crystal; space group; system; measured; theory; remark; result
Ag2ZnCl4; I-4; Se substituting for Cl, 12.5% Se; -; DFT (PBEsol); doubtful: the cells may differ in a second way, such as a distortion that only some of them made, so their differences needn't come from the stated change; "calculated widest gap near the Fermi level 1.413 eV; calculated gap between filled and empty levels 0.153 eV"
BaMgAg2V2O8; P-3; -; -; HSE06 hybrid DFT; -; "calculated widest gap near the Fermi level 4.374 eV; calculated gap between filled and empty levels 4.374 eV"
RbCaF3 (rubidium calcium fluoride); No. 127; substitutional Cs impurity at the Rb site (Cs(Rb)), site fraction 1/6; undoped RbCaF3 (perovskite, Pm-3m): band gap 10.8 eV (impurity luminescence excitation spectrum); HSE06 hybrid DFT; -; "calculated widest gap near the Fermi level 8.802 eV; calculated gap between filled and empty levels 8.802 eV"
β-zinc molybdate; -; substitutional Mg impurity at the Mo site (Mg(Mo)), site fraction 1/4; undoped ZnMoO4 (wolframite, P2/c): band gap 3.22 eV; HSE06 hybrid DFT; -; "calculated widest gap near the Fermi level 0.978 eV; calculated gap between filled and empty levels 0.000 eV; net spin moment of the cell 4 μB; largest spin moment on one atom 0.853 μB"
triclinic strontium magnesium molybdate; -; substitutional S impurity at the O site (S(O)) (site 1 of 3), site fraction 1/24; undoped Sr2MgMoO6 (P-1): optical gap 2.7 eV (at room temperature, from the onset of optical absorption); DD-RSH-CAM; -; "calculated widest gap near the Fermi level 3.791 eV; calculated gap between filled and empty levels 3.791 eV"
HgZn7Se8; No. 6; -; -; HSE06 hybrid DFT; -; "calculated widest gap near the Fermi level 1.709 eV; calculated gap between filled and empty levels 1.709 eV"
RaSnF6; No. 148; -; -; HISS; -; "calculated widest gap near the Fermi level 8.845 eV; calculated gap between filled and empty levels 8.845 eV"
LaCu2InO4; No. 164; -; -; MVS; -; "calculated widest gap near the Fermi level 0.968 eV; calculated gap between filled and empty levels 0.968 eV"
BeCd4SSe4; No. 160; -; -; TM; -; "calculated widest gap near the Fermi level 1.010 eV; calculated gap between filled and empty levels 1.010 eV"
SiO2 (silica); No. 5; -; SiO2 (quartz, P3121): band gap 9.3 eV (single crystal, 298 K, indirect); LC-ωPBE; -; "calculated widest gap near the Fermi level 13.24 eV; calculated gap between filled and empty levels 13.24 eV"
AuGaTe2; No. 1; substitutional Cd impurity at the Ga site (Cd(Ga)) (next to 1 Au and 4 Te), site fraction 1/8; -; HSE06+D3(BJ); -; "calculated widest gap near the Fermi level 0.820 eV; calculated gap between filled and empty levels 0.000 eV"
orthorhombic copper germanate; No. 51; -; optical gap 3.5 eV (roughly, at an unstated temperature, from the absorption edge); ωB97X; not the ground state; "calculated widest gap near the Fermi level 8.410 eV; calculated gap between filled and empty levels 8.410 eV; largest spin moment on one atom 0.753 μB"
FrLiHgSe2; I-4m2; Cl substituting for Se, 1 in 10; -; HSE06 hybrid DFT; -; "calculated widest gap near the Fermi level 1.517 eV; calculated gap between filled and empty levels 0.000 eV"
CrSbSe3; Pnma; Hg substituting for Sb, 1 in 8; undoped CrSbSe3 (Pnma): band gap 0.7 eV (polycrystal, resistivity against temperature); HSE06 hybrid DFT; -; "calculated widest gap near the Fermi level 0.835 eV; calculated gap between filled and empty levels 0.000 eV; net spin moment of the cell 23 μB; largest spin moment on one atom 3.221 μB"
Cs3CoH6; Fm-3m; -; -; HSE06 hybrid DFT; -; "calculated widest gap near the Fermi level 4.095 eV; calculated gap between filled and empty levels 4.095 eV"
SnHfGe2O7; No. 5; -; -; r2SCAN meta-GGA; -; "calculated widest gap near the Fermi level 3.303 eV; calculated gap between filled and empty levels 3.303 eV"
Be2H4BNO3F2; R3; -; Be2H4BNO3F2 (R32): optical gap 8.12 eV (UV absorption edge); HSE06+D3(BJ); -; "calculated widest gap near the Fermi level 8.038 eV; calculated gap between filled and empty levels 8.038 eV"
Sc2PbZrO6; No. 146; -; -; HSE06 hybrid DFT; -; "calculated widest gap near the Fermi level 4.363 eV; calculated gap between filled and empty levels 4.363 eV"
chalcopyrite CuGaTe2; I-42d; Mg substituting for Cu, under +2% of biaxial strain in the (001) plane, 1 in 8; undoped CuGaTe2 (chalcopyrite, I-42d): band gap 1.23 eV; DFT (PBEsol); -; "calculated widest gap near the Fermi level 0.230 eV; calculated gap between filled and empty levels 0.000 eV"
Cd3Zn2SeTe4; R3m; -; -; mBJ; -; "calculated widest gap near the Fermi level 1.608 eV; calculated gap between filled and empty levels 1.608 eV"
Cs2CaF4; No. 139; substitutional Rb impurity at the Cs site (Rb(Cs)), site fraction 1/10; -; r2SCAN50; -; "calculated widest gap near the Fermi level 11.73 eV; calculated gap between filled and empty levels 11.73 eV"
Na2ZnO2; P21/c; neutral O interstitial, 40-atom cell; -; DD-RSH-CAM; -; "calculated widest gap near the Fermi level 5.151 eV; calculated gap between filled and empty levels 5.151 eV"
MgZn5S3Te3; No. 156; neutral Te vacancy defect (v(Te)) (site 2 of 3), 36-atom simulation cell; -; HSE06 hybrid DFT; -; "calculated widest gap near the Fermi level 0.989 eV; calculated gap between filled and empty levels 0.989 eV"
vysotskite (palladium sulfide); No. 84; substitutional Fe impurity at the Pd site (Fe(Pd)) (site 2 of 3), site fraction 1/16; PdS (P42/m): band gap 1.6 eV (approximate, n-type); HSE06 hybrid DFT; -; "calculated widest gap near the Fermi level 0.666 eV; calculated gap between filled and empty levels 0.666 eV; largest spin moment on one atom 2.106 μB"